{"formula": "ScAgCuIn", "sg": "F-43m, cubic", "case": "-1% isotropic strain within the (001) plane", "xc": "r2SCAN+SOC", "V/N [Å³ per atom]": 18}
{"formula": "MgCdGa4O8", "sg": "F-43m, cubic", "xc": "PET-MAD-S 1.6 (machine-learned potential)", "V/N [Å³ per atom]": 11}
{"formula": "Sc2In2BN5", "sg": "R3m, rhombohedral", "xc": "DFT-PBEsol", "V/N [Å³ per atom]": 11}
{"formula": "CaZrN2", "sg": "R-3m, rhombohedral", "xc": "PET-OMat-S (machine-learned potential)", "V/N [Å³ per atom]": 13}
{"formula": "MgCd2HgS4", "sg": "I-42m, tetragonal", "case": "-0.5% isotropic strain within the (001) plane", "xc": "DFT-r2SCAN", "V/N [Å³ per atom]": 25}
{"formula": "RbK2LaBr6", "sg": "R3, rhombohedral", "case": "+1% isotropic strain within the (0001) plane", "xc": "DFT-PBEsol", "V/N [Å³ per atom]": 41}
{"formula": "Sc2PN", "sg": "P4/mmm, tetragonal", "xc": "PET-OMat-S (machine-learned potential)", "V/N [Å³ per atom]": 15}
{"formula": "Hf3Zr2SSe9", "sg": "P3m1, trigonal", "xc": "r2SCAN+rVV10", "V/N [Å³ per atom]": 25}
{"formula": "Zr3TaV4Ge4", "sg": "I4mm, tetragonal", "xc": "SOGGA", "V/N [Å³ per atom]": 16}
{"formula": "As2SO", "sg": "P-1, triclinic", "xc": "r2SCAN+D3(BJ)", "V/N [Å³ per atom]": 21}
{"formula": "La2Ag2O5", "sg": "C2/m", "case": "-4.5% biaxial strain in the (100) plane", "xc": "DFT-r2SCAN", "V/N [Å³ per atom]": 14}
{"formula": "cubic antiperovskite Ca3GeO", "sg": "Pm-3m", "case": "at 8 GPa", "xc": "DFT-r2SCAN", "V/N [Å³ per atom]": 19, "expt.": "Ca3GeO (Pm-3m) at ambient pressure: volume = 21.14 Å³/atom (diffraction)"}
{"formula": "TiAuZn2", "sg": "Fm-3m, cubic", "xc": "DFT-HSE06", "V/N [Å³ per atom]": 15}
{"formula": "KFePb2O6", "sg": "R3", "xc": "DFT-PBEsol", "remark": "not the ground state", "V/N [Å³ per atom]": 14}
{"formula": "MgCdS2", "sg": "P-4m2, tetragonal", "xc": "LAK", "V/N [Å³ per atom]": 25}
{"formula": "pyrite-type SiN2", "case": "uniaxial strain ε = +1% along [111]", "xc": "r2SCAN+D3(BJ)", "V/N [Å³ per atom]": 7}
{"formula": "In2Al2P3Bi", "sg": "Amm2, orthorhombic", "xc": "DFT-PBEsol", "V/N [Å³ per atom]": 25}
{"formula": "Cu2CoI4", "sg": "I-42m, tetragonal", "xc": "DFT-r2SCAN", "V/N [Å³ per atom]": 31}
{"formula": "Zn2CdO3", "sg": "Cmc2_1, orthorhombic", "xc": "r2SCAN+rVV10", "V/N [Å³ per atom]": 13}
{"formula": "Cs3H2F", "sg": "Immm, orthorhombic", "case": "+0.75% isotropic strain within the (001) plane", "xc": "r2SCAN+D3(BJ)", "V/N [Å³ per atom]": 30}
{"formula": "SbSeCl", "sg": "C2/m, monoclinic", "xc": "PET-MAD-S 1.6+D3(BJ) (machine-learned potential)", "V/N [Å³ per atom]": 27}
{"formula": "NiCuAl2", "sg": "Fm-3m, cubic", "xc": "rSCAN", "V/N [Å³ per atom]": 12}
{"formula": "ZrPtNi4", "sg": "F-43m, cubic", "case": "under an applied pressure of 2.5 GPa", "xc": "vdW-DF2", "V/N [Å³ per atom]": 14}
{"formula": "GeGaSbSe", "sg": "P3m1, trigonal", "xc": "HSE06+D3(BJ)", "V/N [Å³ per atom]": 26}
{"formula": "beta-gallium oxide", "sg": "C2/m, monoclinic", "case": "uniaxial strain ε = +2% along [010]", "xc": "PET-MAD-S 1.6 (machine-learned potential)", "V/N [Å³ per atom]": 11, "expt.": "unstrained Ga2O3 (C2/m): volume = 10.44 Å³/atom (273 K, diffraction)"}
{"formula": "Sr2H3Br", "sg": "P-3m1, trigonal", "xc": "DFT-HSE06", "V/N [Å³ per atom]": 18}
{"formula": "Mg3ZnTe4", "sg": "P-43m", "case": "+4.5% biaxial strain in the (111) plane", "xc": "DFT-PBEsol", "V/N [Å³ per atom]": 34}
{"formula": "Ti3Sn", "sg": "Pm-3m", "xc": "DFT-HSE06", "V/N [Å³ per atom]": 18}
{"formula": "Zn3Al", "sg": "Pm-3m, cubic", "xc": "DFT-PBEsol", "V/N [Å³ per atom]": 15}
{"formula": "Tl3VSe3S", "sg": "R3m, rhombohedral", "xc": "DFT-r2SCAN", "V/N [Å³ per atom]": 29}
{"formula": "BaSr2NiO4", "sg": "C2/c, monoclinic", "xc": "SOGGA", "V/N [Å³ per atom]": 16}
{"formula": "LaZn2AlGe", "sg": "Imm2, orthorhombic", "xc": "DFT-PBEsol", "V/N [Å³ per atom]": 19}